First-principles data

compound; symmetry; case; functional; remark; formation energy per atom [eV per atom]; experiment
Cs4InNbBr12; R-3m; -; PET-MAD-S 1.6 (machine-learned potential); -; -1.67; -
La4PdCoO8; C2/m; -; PBEsol; doubtful: it includes the strain energy of another functional's geometry; -2.60; -
PdAu2In3; Cmmm; -; r2SCAN; -; -0.27; -
Ba2Si; Fm-3m; -; PBE; -; -0.29; Ba2Si (Pnma): formation enthalpy = -0.371 eV/atom (powder, Knudsen effusion vapour pressures)
IrPtGeSi; Pmn21; -; AM05; doubtful: it includes the strain energy of another functional's geometry; -0.62; -
Mg2ScTaO6; P4/mmm; -; SevenNet-l3i5 (machine-learned potential); -; -2.50; -
YNbO4; P2/c; started as Pc; PBEsol; doubtful: it includes the strain energy of another functional's geometry; -3.27; -
TiTaGe2; Pmm2; -; PET-OMAD-S (machine-learned potential); -; -0.37; -